Calculated properties

TiPbO₂Te (P4/mmm) by DFT-PBE (remark: doubtful) → elastic constant C44 12.13 GPa, ν_H 0.320
intermetallic FeCo₂Pt₃Ni₂ (P4mm) by MACE-MPA-0 (machine-learned potential) → elastic constant C44 118.6 GPa
δ-HfN by DFT-PBE → elastic constant C44 116.4 GPa, ν_H 0.259, v_L (polycrystal) 5.915 km/s, aggregate shear-wave velocity V_S 3.372 km/s, Debye temperature derived from elastic moduli 492.1 K [measured: C44 150 GPa (295 K, neutron scattering), Poisson's ratio 0.25 (cubic), Debye temperature 291 K (NaCl type, 298 K, diffraction, X-ray Debye-Waller factors)]
Cu by DFT (LDA) → elastic constant C44 100.2 GPa [measured: C44 75.4 GPa (fcc)]